Computed values

HSE06 gives Rb2FeF5 [P4/mmm] an average volume per atom of 19.7 A^3/atom. As measured, Rb2FeF5 (Pnma) has a volume of 16.48 Å³/atom (diffraction). r²SCAN predicts that hexagonal RbCaLuF6 [P-6] has a bulk modulus B_0 of 81 GPa. GGA-PBEsol predicts that NiAs-type AlAs has an average volume per atom of 18.1 A^3/atom. In experiments on AlAs (F-43m), the volume is 22.67 Å³/atom (diffraction). WC gives tetragonal NpCuSbO [P4/nmm] (+3.6% shear deformation between [110] and [001]) a density of states within about 0.2 eV of the Fermi energy of 1.530 states/eV per atom, a spin polarization near E_F of 86.79 % and a maximum local spin moment of 3.184 μB.